Calculated properties

GaPbIO₆ in P312, #149; r²SCAN; static dielectric constant: 17
Zn₃PCl₃ in Pm, #6; PET-OMat-S (machine-learned potential); frequency of the lowest Γ-point optical mode (negative values denote imaginary frequencies): 52.16 cm-1
AgBiSTe in R3m; PET-OMAD-S (machine-learned potential); frequency of the lowest Γ-point optical mode (negative values denote imaginary frequencies): 80.75 cm-1
BaSr₃Co₂Pd₂N₂ in Fmmm, #69, +1% (010) biaxial strain; GGA-PBEsol; frequency of the lowest Γ-point optical mode (negative values denote imaginary frequencies): -34.50 cm-1
Cu₂Ge in Fm3̄m, #225; PET-MAD-S 1.6 (machine-learned potential); average volume per atom: 15 Å^3/atom
PbCd2S3 in Imm2; MGGAC; electron effective mass m*: 0.65 mₑ
HfZr₃C in Pm3̄m, #221; MACE-MPA-0 (machine-learned potential) (remark: without LO-TO splitting); highest optical phonon frequency at Γ: 396 cm-1
chalcopyrite zinc tin nitride, -1% (001) biaxial strain; mTASK; calculated E_g: 0.8 eV
silicon-III, -1.6% (001) biaxial strain; PET-MAD-S 1.6 (machine-learned potential); average volume per atom: 18 Å^3/atom; vs measured: unstrained Si (Ia-3): volume = 18.26 Å³/atom (diffraction)
CdHfO3 in R-3; N12-SX; calculated E_g: 4.7 eV
Nb₂PtAu in P4/mmm, #123, in the Nb₂PtNi lattice; r2SCAN-L (remark: doubtful); N(E) within ~0.2 eV of E_F: 0.599 states/eV per atom; mean Fermi velocity ⟨v_F⟩: 5.001 10⁵ m/s
Ba₂LaAsO₆ in Fm3̄m, #225; r²SCAN; ΔE_f: -2.8 eV per atom
Nb2Ru3In in P4/mmm; r²SCAN; average volume per atom: 16 Å^3/atom
CuAl₃P₂Se₂ in P4̄m2, #115; AM05 (remark: doubtful: it includes the strain energy of another functional's geometry); ΔE_f: -0.5 eV per atom
PdSe2F in C2221, +3% uniaxial strain along [100], other dimensions held; PBEsol+DMFT; calculated E_g: 0.0 eV
RbNa₂CuS₂ in I4/mmm, #139; PBEsol+D3(BJ); ΔE_f: -0.9 eV per atom
BeHgCdS3 in Imm2; r²SCAN; frequency of the lowest Γ-point optical mode (negative values denote imaginary frequencies): 24.38 cm-1
MnCu₄In in F4̄3m, #216, uniaxially strained by +2% along [110]; r²SCAN; average volume per atom: 14 Å^3/atom
Cd₂Si₂P₃As in C2, #5; GGA-PBEsol; average volume per atom: 22 Å^3/atom
Ga4PAs2Sb in P-4m2; GFN1-xTB (tight binding); frequency of the lowest Γ-point optical mode (negative values denote imaginary frequencies): 35.26 cm-1
Ti₃GaC in Pm3̄m, #221; SCAN+rVV10; average volume per atom: 14 Å^3/atom
Al3N2P in P3m1; SevenNet-0 (machine-learned potential); frequency of the lowest Γ-point optical mode (negative values denote imaginary frequencies): 62.87 cm-1
Sc₂InAl₂N₅ in R3̄m, #166, under 12 GPa; r²SCAN; average volume per atom: 10 Å^3/atom
CoPdNi2In in P3m1; PBEsol+DMFT; largest long-lived d-shell local moment in the paramagnetic state: 1.682 μ_B; maximum equal-time d-shell moment: 1.897 μ_B
As₂S₂Se in R3m, #160; MACE-MPA-0+D3(BJ) (machine-learned potential) (remark: without LO-TO splitting); highest optical phonon frequency at Γ: 327 cm-1
InAl₃Sb₂P₂ in P3m1, #156, uniaxially strained by +0.5% along [11̄00]; PET-MAD-S 1.6 (machine-learned potential) (remark: without LO-TO splitting); highest optical phonon frequency at Γ: 426 cm-1
La₂InFeO₆ in R3̄, #148; GGA-PBEsol (remark: not the ground state); average volume per atom: 13 Å^3/atom
Cs2La2ZnCdSe6 in Amm2; GGA-PBEsol; frequency of the lowest Γ-point optical mode (negative values denote imaginary frequencies): 26.68 cm-1; average electronic part of the relative permittivity: 5.489; polarization-averaged long-wavelength refractive index: 2.343
Ti₆ZnSn₂ in P6̄2m, #189; r²SCAN; e-ph resistivity at 300 K (I ∥ ab): 183.8 μΩ·cm; phonon-induced electrical resistivity in the c direction at 300 K: 30.19 μΩ·cm; λ_e-ph: 0.385; average distance an electron travels between collisions at 300 K: 2.608 nm
YInSb2S8 in C2/m; mTASK; direction-averaged hole mass m_h (harmonic mean): 1.339 mₑ
Ba₃SrZn₂As₂Sb₂ in Pm, #6; HSE12s; average volume per atom: 35 Å^3/atom
ScPt2In in P4/mmm; GGA-PBEsol; average volume per atom: 17 Å^3/atom